Calculated properties

- Ti2BiSb3 (Fmm2): DFT-HSE06 calculated band gap 0.00 eV
- YbI2 (Pnma): DFT-HSE06 calculated band gap 3.31 eV
- InAl5As5Sb (Cm): DFT-HSE06 calculated band gap 1.68 eV
- ZrIn3 (I4/mmm): LDA (VWN) calculated band gap 0.00 eV
- NiAgBi4 (P4/mmm): DFT (LDA) calculated band gap 0.00 eV
- FeCo6Ga3 (P21/m), +3% strain along [100], no Poisson relaxation: DFT-HSE06 calculated band gap 0.00 eV
- Y3Zn2Ga (P-3m1): DFT-HSE06 calculated band gap 0.00 eV
- Te2SeSO8 (Cm), +1% strain along [010], no Poisson relaxation: DFT-HSE06 calculated band gap 4.01 eV
- PdPt2NiGe2 (P3m1): PBEsol+DMFT calculated band gap 0.00 eV
- In4Ga3AlAs8 (P-4m2), uniaxial strain ∥ [110]: +1.5%: DFT-HSE06 calculated band gap 0.81 eV
- Os3O6Br5Cl (Fmm2): DFT (LDA) calculated band gap 0.00 eV
- Zn4AlGaO7 (P63/mmc), (0001) plane strained biaxially by +3%: TASK calculated band gap 2.72 eV
- La6SiC2I6 (C2/m), using the Y6SiC2I6 cell parameters: HSE06+D3(BJ) calculated band gap 0.40 eV
- MoMnIr6 (P-6m2): DFT-HSE06 (remark: not the ground state) calculated band gap 0.00 eV
- ordered Si0.2Ge0.8 (R-3m): DFT-HSE06 calculated band gap 0.96 eV; vs lab value: Si0.2Ge0.8 (diamond, random alloy, Fd-3m): band gap = 0.85 eV (300 K)
- Ga2AlBN4 (Pm): DFT-HSE06 calculated band gap 4.18 eV
- Li3BiO4 (P2/c): DFT-HSE06 calculated band gap 3.21 eV
- Mg2VO3 (Immm): DFT-HSE06 calculated band gap 3.27 eV
- MnCo3Fe2Ni2 (P-4m2), on the lattice of MnCo3Pt2Ni2: HSE12s calculated band gap 0.00 eV
- NbSI2 (C2): TASK calculated band gap 1.00 eV
- BaCdBiCl (P4/nmm): DFT-HSE06 (remark: doubtful) calculated band gap 0.24 eV
- In2CN2O2 (P63/mmc): DFT-HSE06 calculated band gap 3.31 eV
- CaO4 (C2/c): DFT-PBEsol calculated band gap 0.00 eV
- Zn4Cd6SeSTe8 (P1), (001) plane strained biaxially by +0.5%: sX-LDA calculated band gap 1.32 eV
- RbLiH2Br2Cl2 (C2), +2.4% strain along [010], no Poisson relaxation: DFT-HSE06 calculated band gap 5.65 eV
- Cd2HgZn2Te5 (I-4m2), using the Mg2HgZn2Te5 cell parameters: GW (G0W0@r2SCAN) calculated band gap 1.60 eV
- Ag2AlGaO4 (C2/m): DFT-HSE06 calculated band gap 2.49 eV
- BeCu2GeS4 (I-4), ε_biax = -1.5% in the (001) plane, all other strains zero: DFT-HSE06 calculated band gap 2.50 eV
- C3HFTe3 (P21/c), at 4 GPa: DFT (LDA) calculated band gap 0.00 eV
- chalcopyrite ZnSiAs2, (110) plane strained biaxially by -3.6%: evGW0@r2SCAN calculated band gap 1.24 eV; vs lab value: unstrained ZnSiAs2 (chalcopyrite, I-42d): band gap = 1.74 eV (300 K)
- urea phase IV (CH4N2O), at 0.5 GPa: HSE06+D3 (remark: doubtful: it relaxed to a cell whose proportions differ from the given one's by over 8%) calculated band gap 7.06 eV
- Cs2Hg2Te3 (C2/m): GW (G0W0@r2SCAN) calculated band gap 1.10 eV